[PBE] fcc Fe (Fm-3m) (remark: not the ground state): stiffness matrix element C12 = 148.6 GPa, stiffness matrix element C44 = 184.8 GPa, highest spin moment of any atom = 1.000 Bohr magnetons, ν_VRH = 0.227, polycrystalline longitudinal elastic wave velocity vl = 6.740 km/s, shear sound speed (polycrystalline) = 4.006 km/s; vs experiment: C12 122 GPa (fcc, 1428 K), C44 77 GPa (γ (fcc), single crystal, 1428 K, adiabatic, approximate), ordered moment 0.7 μB (fcc, for Fe, metastable fcc phase); Fe (Im-3m): longitudinal speed of sound 5.95 km/s (polycrystal, 295 K), transverse speed of sound 3.2 km/s (isotropic average); Fe (α, bcc, Im-3m): Poisson's ratio 0.28